Simulation summary

According to r²SCAN, Au3Mo2Mg (P4/mmm) (on the lattice of MgMo2Rh3) has a ρλ along the c-axis of 21.72 10⁻¹⁶ Ω m².

According to r2SCAN+D3(BJ)-ATM, YP5 (P21/m) (-0.8% uniaxial strain along [010]) has a V/N of 20 Å³/atom.

At the r²SCAN level, Cu3Au-type Pt3Mn (+1.6% biaxial strain in the (110) plane) shows a magnetization M of 1.2 μB/atom. Experimentally, unstrained Pt3Mn (Pm-3m) has a saturation moment per atom of 1.01 μB.

At the GGA-PBEsol level, InIr2Ti (I4/mmm) shows a V/N of 15 Å³/atom.

According to r²SCAN, CaGaH5 (P21) (+3% biaxial strain in the (001) plane, other dimensions held) has a lowest Γ-point phonon frequency excluding acoustic modes (imaginary reported as negative) of 29.48 1/cm.

According to PBEsol+D3(BJ), zinc-blende MgSe (F-43m) (-1.2% biaxial strain in the (111) plane) has a V/N of 25 Å³/atom.

At the HSE06+D3 level, 3R-WS2 (-2.4% uniaxial strain along [1-100]) shows a lowest Γ-point phonon frequency excluding acoustic modes (imaginary reported as negative) of 309.7 1/cm.

At the GGA-PBEsol level, YSc3In2N6 (P3m1) (+3% biaxial strain in the (10-10) plane) shows a lowest Γ-point phonon frequency excluding acoustic modes (imaginary reported as negative) of 60.52 1/cm.

At the rev-vdW-DF2 level, 3R-WSe2 (+1% biaxial strain in the (0001) plane) shows a V/N of 21 Å³/atom. When unstrained WSe2 (P63/mmc) is measured, the volume is 20.26 Å³/atom (diffraction).

According to r2SCAN+D3(BJ)+SOC, AlScCu2Se4 (I-42m) (+1.5% biaxial strain in the (001) plane) has a V/N of 23 Å³/atom.

According to r²SCAN, Ba3SrGe2S8 (Pm) (on the lattice of Ba3SrGe2Se8) (remark: without LO-TO splitting) has a highest-frequency Γ mode without LO–TO splitting of 390 1/cm.

At the GGA-PBEsol level, B4P2AsSb (P-4m2) (-3% uniaxial strain along [001]) shows a total energy per atom referenced to zero strain of 9.486 meV per atom and a uniaxial stress (+ tensile, − compressive) of -7.335 GPa.

According to r²SCAN, Y3AgAl5 (P-62m) has a formation energy per atom of -0.5 eV atom⁻¹.

At the vdW-DF-cx level, V2AuCu (P4/mmm) shows a DOS within ~0.2 eV of E_F of 1.105 states/eV per atom and a Fermi velocity averaged over the Fermi surface of 3.081 10⁵ m/s.

At the GGA-PBEsol level, PtScMg (Cmcm) shows a polycrystalline longitudinal sound velocity of 4.504 km/s, a transverse elastic wave velocity in the polycrystal of 2.300 km/s and a Debye temperature Θ_D from the average sound velocity of 291.3 K.

According to PET-OMAD-S (machine-learned potential), KCsS (R-3m) has a formation energy per atom of -1.1 eV atom⁻¹.

According to rVV10, GeAs4STe6 (P-3m1) (on the lattice of GeSb4STe6) has a lowest Γ-point phonon frequency excluding acoustic modes (imaginary reported as negative) of -107.7 1/cm.

According to PET-OMat-S (machine-learned potential), CaO2 (Immm) (at 5 GPa) has a V/N of 12 Å³/atom.

At the GGA-PBEsol level, Ga4B2N4AsP (Cm) shows a harmonic average of the effective mass of holes over crystal directions of 0.297 m0, a VRH shear modulus G of 104.8 GPa, an E_Hill of 260.0 GPa, a maximum phonon frequency at Γ (simulation cell) of 838.2 1/cm, a formation energy referenced to the Imm2 phases of Ga2BN2P and Ga2BN2As of 1.559 meV per atom and a polycrystalline Poisson's ratio ν (Hill average) of 0.241.

According to r²SCAN, MoMn2 (I4/mmm) (remark: doubtful; without LO-TO splitting) has a highest-frequency Γ mode without LO–TO splitting of 274 1/cm.

According to GGA-PBEsol, kesterite MnCu2GeS4 (remark: doubtful: two programs disagree under PBEsol) has a conduction-band effective mass of 1.17 m0.

At the HSE level, SnSr2S3Se (Ama2) shows an a of 10.05 angstrom, a b lattice parameter of 10.64 angstrom, a c of 7.463 angstrom, a volumetric mass density of 3.904 g/cm^3 and a mean nearest-neighbour (NN) spacing of 2.594 angstrom.

According to PBEsol+U+D4, Zn3Se2Te (P3m1) has a conduction-band effective mass of 0.09 m0.

According to r²SCAN, Ga2ZnMgSr (I-4m2) (at 3 GPa) has a ΔV/V of -5.118 %.